Calculated properties

At the MACE-MPA-0 (machine-learned potential) level, AgCuAl2S4 (No. 82) shows a volume per atom of 20.2 Å^3/atom. According to PET-OMat-S (machine-learned potential), Heusler FeCo2In (Fm-3m) (-2% uniaxial strain along [111]) has a volume per atom of 13.2 Å^3/atom. When unstrained FeCo2In (Fm-3m) is measured, the volume is 11.67 Å³/atom (diffraction). At the PBE+D3(BJ) level, Al2B4N3P3 (No. 8) shows a volume per atom of 12.7 Å^3/atom. According to DFT (PBEsol), ZrNi5 (F-43m) has a volume per atom of 12.0 Å^3/atom. At the MACE-MPA-0 (machine-learned potential) level, SrScCuS3 (No. 63) shows a volume per atom of 20.2 Å^3/atom. At the DFT (PBEsol) level, MnCoB (No. 62) (remark: not the ground state) shows a volume per atom of 8.6 Å^3/atom. According to DFT-LDA, MoSTe (No. 160) has a volume per atom of 20.0 Å^3/atom. According to DFT (PBEsol), Al2AsN (No. 8) (+1% biaxial strain in the (010) plane) has a volume per atom of 15.8 Å^3/atom. At the MACE-MPA-0 (machine-learned potential) level, Co4HfZrSi4 (No. 12) shows a volume per atom of 13.5 Å^3/atom. According to PET-MAD-S 1.6 (machine-learned potential), Mg4ZrN4 (No. 215) has a volume per atom of 13.1 Å^3/atom. At the DFT-LDA level, HfVNb2N4 (No. 10) (-1.6% biaxial strain in the (100) plane) shows a volume per atom of 9.9 Å^3/atom. According to DFT-LDA, Cu3Sn (Pmmn) (at 9 GPa) has a volume per atom of 12.8 Å^3/atom. As measured, Cu3Sn (Pmmn) at ambient pressure has a volume of 14.05 Å³/atom (diffraction).